Computed values

Formula & Symmetry & System & Theory & Remark & Highest zone-center phonon [cm-1] & experiment \\
\hline
NiRh$_{2}$ & I4/mmm, No. 139 & - & MACE-MPA-0 (machine-learned potential) & without LO-TO splitting & 226 & - \\
Fe$_{6}$GaSn & P$\bar{6}$m2, No. 187 & - & SevenNet-l3i5 (machine-learned potential) & without LO-TO splitting & 236 & - \\
tetragonal ZrOS & P4/nmm & +2% uniaxial strain along [110] & PBEsol & without LO-TO splitting & 574 & - \\
B20 cobalt monosilicide & P2$_{1}$3, No. 198 & +1.6% biaxial strain in the (111) plane & GFN1-xTB (tight binding) & without LO-TO splitting & 405 & unstrained CoSi (P213): highest zone-centre phonon 420 cm⁻¹ (single crystal, infrared reflectivity) \\
NaScZn$_{4}$P$_{4}$ & P2/m, No. 10 & - & PBEsol & without LO-TO splitting & 337 & - \\
CuZnO$_{2}$ & P3m1, No. 156 & - & r²SCAN & without LO-TO splitting & 487 & - \\
cubic argentous oxide & Pn$\bar{3}$m, No. 224 & - & PET-OMAD-S (machine-learned potential) & without LO-TO splitting & 561 & highest zone-centre phonon 540 cm⁻¹ (powder, 300 K, far-infrared absorption) \\
B1 strontium sulphide & - & - & PET-MAD-S 1.6 (machine-learned potential) & without LO-TO splitting & 188 & zone-centre TO phonon 185 cm⁻¹ \\
LuRe2SiC & Cmcm & - & SevenNet-l3i5 (machine-learned potential) & without LO-TO splitting & 943 & - \\
Sn5Ge4Si & R3m & - & SevenNet-l3i5 (machine-learned potential) & without LO-TO splitting & 300 & - \\
Cu$_{3}$Zn & Pm$\bar{3}$m, No. 221 & - & PBEsol & without LO-TO splitting & 240 & - \\
SrSi$_{2}$ (strontium disilicide) & P4$_{1}$32, No. 213 & - & PBEsol & without LO-TO splitting & 420 & - \\
ordered TiMoS$_{1.5}$Se$_{2.5}$ & P3m1, No. 156 & - & GFN1-xTB (tight binding) & doubtful: it relaxed to a cell whose proportions differ from the given one's by over 8%; without LO-TO splitting & 355 & - \\
CdHgS2 & P3m1 & -2% uniaxial strain along [0001] & Stillinger-Weber (force field) & without LO-TO splitting & 372 & - \\
ZrTiSi2 & Cmmm & - & MACE-MPA-0 (machine-learned potential) & without LO-TO splitting & 336 & - \\
AgBiS$_{2}$ (silver bismuth disulfide) & R$\bar{3}$m, No. 166 & +3.6% uniaxial strain along [11-20] & PBEsol & without LO-TO splitting & 249 & - \\
TiAl2 & Fm-3m & on the lattice of PtAl2 & PBE & without LO-TO splitting & 379 & - \\
rock-salt scandium mononitride & Fm$\bar{3}$m, No. 225 & +2.25% shear strain between [001] and [110] & PBE & without LO-TO splitting & 287 & ScN (Fm-3m): highest zone-centre phonon 340.7 cm⁻¹ (film, spectroscopic ellipsometry) \\
1T-palladium ditelluride & - & -2% uniaxial strain along [1-100] & PBEsol & without LO-TO splitting & 186 & - \\
HfGeO$_{4}$ (hafnium germanate) & I$\bar{4}$m2, No. 119 & at 6 GPa & AM05 & without LO-TO splitting & 770 & - \\
MoSe$_{2}$ (molybdenum diselenide) & - & isolated sheet, +0.5% biaxial strain in its plane & PBEsol & without LO-TO splitting & 354 & - \\
ordered Ge$_{1.5}$Si$_{1.5}$N$_{4}$ & C2, No. 5 & - & SevenNet-0 (machine-learned potential) & without LO-TO splitting & 895 & - \\
ordered Ge$_{0.5}$Si$_{0.5}$O$_{2}$ & Cmmm, No. 65 & +1% biaxial strain in the (100) plane & PBE & without LO-TO splitting & 827 & - \\
rock-salt SrO & Fm-3m & at 20 GPa & r²SCAN & without LO-TO splitting & 308 & SrO (Fm-3m) at ambient pressure: highest zone-centre phonon 224.2 cm⁻¹ (TO mode) \\